[r2SCAN+rVV10] Na3CuI4 (space group I-43m, no. 217), spin-paired calculation: E_form = -1.05 eV/atom
[DFT (r2SCAN)] Lu2RuZn (space group P4/mmm, no. 123): E_form = -0.49 eV/atom
[DFT (r2SCAN)] Th2(CN2)N2 (space group P63/mmc): E_form = -1.47 eV/atom
[r2SCAN+rVV10] Tl2Se3(PF6)2 (space group P-1, no. 2): E_form = -2.28 eV/atom
[DFT (r2SCAN)] BaZn2 (space group Imma): E_form = -0.20 eV/atom
[DFT (r2SCAN)] nickel monosilicide (space group Pmmn, no. 59): E_form = -0.41 eV/atom [expt.: NiSi (Pnma): formation enthalpy -86.3 kJ/mol]
[DFT (r2SCAN)] NaTaS3 (space group Cmcm, no. 63): E_form = -1.15 eV/atom
[hybrid DFT (HSE06)] SrCdO2 (space group I4_1/amd, no. 141): E_form = -1.90 eV/atom
[r2SCAN+rVV10] RbK2Tl2Cl5 (space group Immm, no. 71): E_form = -1.84 eV/atom
[DFT (r2SCAN)] NaLi5Sn2 (space group P4/mmm, no. 123): E_form = -0.37 eV/atom
[DFT-PBEsol] Sr2ScAsO6 (space group R-3, no. 148): E_form = -2.74 eV/atom
[DFT (r2SCAN)] CuTlIn2Ga (space group P4/nmm, no. 129), spin-paired calculation: E_form = 0.00 eV/atom
[DFT (r2SCAN)] Sr2Ti2O5 (space group P4_2/mmc, no. 131): E_form = -3.20 eV/atom
[DFT (r2SCAN)] Rb3ZrF7 (space group P4/mbm, no. 127): E_form = -3.51 eV/atom
[r2SCAN+rVV10] NbSCl (space group R3m, no. 160): E_form = -1.46 eV/atom
[DFT (r2SCAN)] sulfur mononitride (space group Cmc2_1, no. 36): E_form = 0.59 eV/atom [expt.: S4N4 (monoclinic, P21/c): formation enthalpy 460 kJ/mol (298 K)]
[r2SCAN+rVV10] Tl4AuTe2I (space group I4/mcm, no. 140), spin-paired calculation: E_form = -0.26 eV/atom
[r2SCAN+rVV10] CaI3(SCN) (space group P2_1/m, no. 11): E_form = -0.59 eV/atom
[r2SCAN+rVV10] BiIn2Se3I (space group R3m): E_form = -0.57 eV/atom
[DFT (r2SCAN)] LiSc2Pb (space group I4/mmm): E_form = -0.33 eV/atom
[DFT (r2SCAN)] ReAl (space group P4/nmm, no. 129): E_form = -0.36 eV/atom
[r2SCAN+rVV10] Ca7Zn4Ga4 (space group Imm2, no. 44): E_form = -0.40 eV/atom
[DFT (r2SCAN)] LaOs3Si2 (space group P6/mmm): E_form = -0.44 eV/atom
[r2SCAN+rVV10] Li3Pt2Bi2 (space group R3m): E_form = -0.51 eV/atom